Computed values

hexagonal Cr$_2$GaC (space group P6$_3$/mmc, No. 194) by LAK → volume 12.4 Å³ per atom
orthorhombic Li$_2$GeO$_3$ (space group Cmc2$_1$, No. 36) by LAK → formation energy -2.15 eV per atom
monoclinic CsBi$_4$Te$_6$ (space group C2/m, No. 12), r2SCAN+rVV10 optimized structure by G₀W₀@r2SCAN → theoretical least direct gap 0.79 eV; vs experiment: band gap = 0.08 eV (approximate)
cubic ZnS by revPBE → elastic constant C33 90.8 GPa, elastic constant C44 44.3 GPa, elastic constant C66 44.3 GPa; vs experiment: C44 = 46.2 GPa (cubic ZnS structure)
alpha-Ti (space group P63/mmc) by revPBE+D3 → volume 16.1 Å³ per atom; vs experiment: volume = 17.66 Å³/atom (diffraction)
CsBa2SnS4Cl (space group P21/c) by PBE0 → volume 31.5 Å³ per atom; vs experiment: volume = 30.44 Å³/atom (153 K, diffraction)
monoclinic LiSrBO$_3$ (space group P2$_1$/c, No. 14), r2SCAN-optimized structure by QSGW with the vertex → theoretical band gap 8.92 eV; vs experiment: LiSrBO3 (P21/c): optical gap = 5.81 eV (powder, sol-gel phosphor host, Gd-doped samples studied, diffuse reflectance)
C15 YAl$_2$ by revTPSS → bulk modulus 85 GPa; vs experiment: bulk modulus = 80 GPa